GGA-PBE run on ordered W0.5Mo0.5O3, atomically thin sheet, uniaxial strain εxx = +2.4%, x ∥ shortest lattice vector finished: lattice parameter a = 3.813 Å, length of lattice vector b = 3.830 Å, average nearest-neighbor distance = 1.795 Å, distance between the outermost atomic planes = 6.347 Å, shortest Mo–neighbor distance in the first coordination shell = 1.678 Å, largest Mo–ligand distance in the first coordination shell = 2.084 Å
GGA-PBEsol run on cubic Ni2PdSn (Fm-3m, #225), at the lattice parameters of Ni2CuSn finished: average nearest-neighbor distance = 2.553 Å, Pd-site bond length averaged over the 8 nearest neighbours = 2.553 Å
HSE06@PBE run on orthorhombic WO2F2 (Pmc2_1, #26), biaxially strained by +2% in the (100) plane, cell otherwise fixed finished: computed band gap = 4.1 eV
r²SCAN run on orthorhombic Ba3ZrTi2O9 (Pmm2, #25), P = 16 GPa finished: lattice parameter a = 3.977 Å, length of lattice vector b = 11.83 Å, cell parameter along the c axis = 3.990 Å, density ρ = 6.569 g cm⁻³, average nearest-neighbor distance = 2.102 Å, shortest Zr–neighbor distance in the first coordination shell = 1.989 Å
LDA run on orthorhombic CuAlSe2 (Amm2, #38), biaxially strained by +2% in the (001) plane finished: electronic density of states near the Fermi level (within about 0.2 eV) = 0.223 states/eV per atom, average band velocity magnitude at EF = 7.990 10⁵ m/s
LDA+U run on tetragonal SrCaTi2O6 (P4/mmm, #123), at the lattice parameters of SrCaZr2O6 (remark: doubtful) finished: hole effective mass mh* harmonically averaged over directions = 1.287 m_0
SCC-DFTB (tight binding) run on R8 Si (R-3), +1% biaxial strain in the (0001) plane finished: lowest zone-center optical phonon frequency (negative if imaginary) = 137.2 cm^-1
r²SCAN run on Sn2GeS6, atomically thin sheet finished: CBM depth below vacuum = 5.3 eV
r²SCAN+rVV10 run on CsCl-type LiAu (Pm-3m, #221) (remark: doubtful) finished: average band velocity magnitude at EF = 9.520 10⁵ m/s
GGA-PBEsol run on rhombohedral CdSnO3 (R32, #155), biaxially strained by -3% in the (0001) plane finished: lattice parameter a = 5.400 Å, cell parameter along the c axis = 14.86 Å, density ρ = 7.412 g cm⁻³, average nearest-neighbor distance = 2.092 Å, shortest Cd–neighbor distance in the first coordination shell = 2.156 Å, largest Cd–ligand distance in the first coordination shell = 2.406 Å; vs experiment: unstrained CdSnO3 (perovskite type, Pnma): density 7.615 g/cm³ (X-ray cell volume)
GGA-PBEsol run on cubic Ti6IrAu (Pm-3, #200), +1.5% uniaxial deformation along [001] finished: mean atomic volume = 16 Å³/atom
GGA-PBE run on rhombohedral ZrNbC2 (R-3m, #166), +1.5% strain along [0001], no Poisson relaxation finished: average nearest-neighbor distance = 2.285 Å, shortest C–neighbor distance in the first coordination shell = 2.266 Å, largest C–ligand distance in the first coordination shell = 2.340 Å
GGA-PBE run on tetragonal HoMn4As2 (P4_2/mnm, #136) finished: mean atomic volume = 15 Å³/atom
GGA-PBEsol run on rhombohedral Bi2RuFeO6 (R3, #146), biaxially strained by +1% in the (0001) plane finished: strain perpendicular to the (0001) plane = -1.736 %
rev-vdW-DF2 run on WReS2Te2 (P-6m2) finished: mean atomic volume = 22 Å³/atom
PBE+U run on orthorhombic SrCr4O9 (Pmmn, #59) finished: maximum local spin moment = 2.250 μB
r²SCAN+D3(BJ)-ATM run on hexagonal Al4B4N4As3P (P-6m2, #187) finished: mean atomic volume = 16 Å³/atom
PET-MAD-S 1.6 (machine-learned potential) run on CdSr3F8 (C2/m) finished: lowest zone-center optical phonon frequency (negative if imaginary) = 81.26 cm^-1
rVV10 run on trigonal HfSnO4 (P-3m1, #164), biaxially strained by -2% in the (0001) plane finished: computed minimum vertical band gap = 2.541 eV
GGA-PBEsol run on orthorhombic ZrNbHf2Si4 (Pmmm, #47) finished: mean atomic volume = 17 Å³/atom
LDA run on cubic MnRhAg2 (Fm-3m, #225), P = 3 GPa finished: electronic density of states near the Fermi level (within about 0.2 eV) = 0.463 states/eV per atom, average band velocity magnitude at EF = 4.321 10⁵ m/s, spin polarisation in the vicinity of the Fermi level = -30.32 %, maximum local spin moment = 3.830 μB
GGA-PBE run on tetragonal Fe2Co2PtNi (P4mm, #99), biaxially strained by +1.2% in the (001) plane finished: net spin moment = 1.7 μB/atom
GW (G0W0 from PBE) run on tetragonal In2GaP3 (I-4m2, #119), biaxially strained by -1% in the (001) plane finished: computed band gap = 1.5 eV
GGA-PBEsol run on CrVO4-type PVO4 (Cmcm, #63), alternating spin-up and spin-down (001) planes finished: density ρ = 3.839 g cm⁻³, average nearest-neighbor distance = 1.607 Å
LAK run on tetragonal NaAgZnO2 (I4mm, #107), P = 7.5 GPa finished: electronic density of states near the Fermi level (within about 0.2 eV) = 0.082 states/eV per atom
GGA-PBE run on 4H-SiC (P6_3mc, #186) (remark: without LO-TO splitting) finished: highest-frequency Γ mode without LO–TO splitting = 898 cm^-1; vs experiment: SiC (3C (zinc blende), F-43m): highest zone-centre phonon 797.5 cm⁻¹ (292 K, FTIR reflectance)
MACE-MPA-0 (machine-learned potential) run on cubic perovskite PbHfO3 finished: arithmetic mean of the Voigt and Reuss shear moduli = 86.55 GPa, VRH-averaged elastic modulus E = 222.4 GPa, C11 = 318.5 GPa, C12 = 99.31 GPa, C44 = 73.88 GPa, isotropic Poisson ratio (VRH) = 0.285
PET-OMat-S+D3(BJ) (machine-learned potential) run on κ-Al2O3 finished: mean atomic volume = 9 Å³/atom; vs experiment: volume 8.97 Å³/atom (diffraction)
LDA run on layered Li2MnO3 (C2/m) (remark: doubtful) finished: hole effective mass mh* harmonically averaged over directions = 3.539 m_0
PET-OMat-S (machine-learned potential) run on orthorhombic TiCoAg2Al2 (Amm2, #38) (remark: doubtful: it relaxed to a cell whose proportions differ from the given one's by over 8%) finished: lowest zone-center optical phonon frequency (negative if imaginary) = 100.4 cm^-1
WC run on monoclinic LaLuY2O6 (Pm, #6) finished: electron band mass = 1.16 m_0
PET-OMat-S (machine-learned potential) run on cubic CrNbN2 (Fd-3m, #227) finished: mean atomic volume = 10 Å³/atom